Computed values

Compound & Space group & System & Theory & Remark & Result & experimental value \\
\hline
CuInTe2 (copper indium telluride) & I-42d & (1 1 0) facet, 4.4 Å film & LDA & - & calculated smallest direct gap 0.994 eV & CuInTe2 (I-42d): band gap 0.97 eV (single crystal, 300 K, direct, n-type, In-annealed, optical absorption) \\
PbSeSn2Te2 & P3m1 & neutral Pb vacancy, 24-atom cell, from the pure elements & PET-OMAD-S (machine-learned potential) & - & defect formation energy 1.1 eV & - \\
HfIn5MgO12Sc & C2 & - & HSE & - & calculated band gap 3.1 eV & - \\
SiSn & P3m1 & - & LDA & - & density of states within about 0.4 eV of the Fermi level 0.167 states/eV per atom & - \\
Au5CuSn6(1 0 0) slab & C2/m & 19.8 Å film & GGA-PBEsol & - & mean distance to the nearest neighbour 2.732 Å; distance between the film's outermost nuclei 18.21 Å; shortest distance between two atoms 2.600 Å & - \\
MgZnO2 & Pmn21 & (100) surface, 6.6 Å film & PBE+D3 & - & calculated smallest direct gap 2.186 eV & MgZnO2 (alloy, P63mc): band gap 4.5 eV (film) \\
1T-nickel ditelluride(10-10) slab & - & 13.3 Å film & SevenNet-l3i5 (machine-learned potential) & - & surface energy 0.3 J/m2 & - \\
Al4O8Si & C2/m & neutral native O interstitial, 26-atom cell, from the pure elements & GGA-PBE & - & defect formation energy 2.2 eV & - \\
AlGaO3 & R32 & neutral Ga vacancy, 40-atom cell & PBE+D3 & - & calculated widest gap near the Fermi level 3.339 eV; calculated gap between filled and empty levels 0.000 eV & AlGaO3 (alloy, R-3c): band gap 6.45 eV (film, XPS energy-loss onset) \\
Ge3Si & P63mc & (10-10) surface, 6.9 Å film, hydrogen-capped & GGA-PBEsol & - & surface energy relative to the bulk and H2 molecules 0.284 J/m² & - \\
C5Si3Sn2 & R3m & neutral C vacancy (site 4 of 5), 30-atom cell & GGA-PBEsol & - & mean outward shift of the defect site's first shell of neighbours 0.012 Å; largest shift of a host atom 0.236 Å & - \\
Mn2NiZn & P4/mmm & - & GGA-PBE & - & net moment 1.8 μB/atom & - \\
NbWGe2Si2 & - & (100) film, about 12 Å thick (on the ordered crystal's own axes), with Pt for the outermost Ge & LDA & - & work function 5.1 eV & - \\
PbI2 & - & sheet & HSEsol & - & calculated band gap 3.2 eV & - \\
CoNiPt(1 0 0) slab & P4/nmm & 3.9 Å film & GGA-PBE & - & net moment 1.0 μB/atom & - \\
GePdY(1 1 0) slab & F-43m & 6.8 Å film & GGA-PBE & - & mean distance to the nearest neighbour 2.656 Å; distance between the film's outermost nuclei 4.535 Å; shortest distance between two atoms 2.614 Å & - \\
TiSn2NbS8 & P3m1 & As substituting for S (site 2 of 8), 12.5% As & LDA & - & density of states within about 0.4 eV of the Fermi level 0.348 states/eV per atom & - \\
AuPd(11-20) slab & R-3m & 8.5 Å film & GGA-PBE & - & density of states within about 0.2 eV of the Fermi level 1.005 states/eV per atom & - \\
Ga3O6Sc & R-3 & - & HSEsol & doubtful: it includes the strain energy of another functional's geometry & energy of mixing from Ga2O3 and Sc2O3 in the R-3 structure 23.89 meV/atom & - \\
NaCl-type lutetium monosulfide(0 0 1) slab & - & 8.0 Å film & r2SCAN+D3(BJ)+SOC & doubtful: it includes the strain energy of another functional's geometry & surface energy 0.8 J/m2 & - \\
Fe2GeSn & P-6m2 & - & optB88-vdW & - & density of states within about 0.4 eV of the Fermi level 0.831 states/eV per atom; spin polarisation near the Fermi level -43.47 %; largest spin moment on one atom 1.542 μB & - \\
Cd4LaNaP4(1 0 0) slab & P2/m & 7.0 Å film & HSE06@PBE & - & calculated smallest direct gap 1.686 eV & - \\
Al4As3P(0 1 0) slab & Cm & 4.0 Å film & LDA & - & ionization energy 5.9 eV & - \\
Ga2SeTe & P63mc & freestanding sheet, 1 layer & PET-OMat-S+D3(BJ) (machine-learned potential) & - & energy of formation -0.3 eV/atom & - \\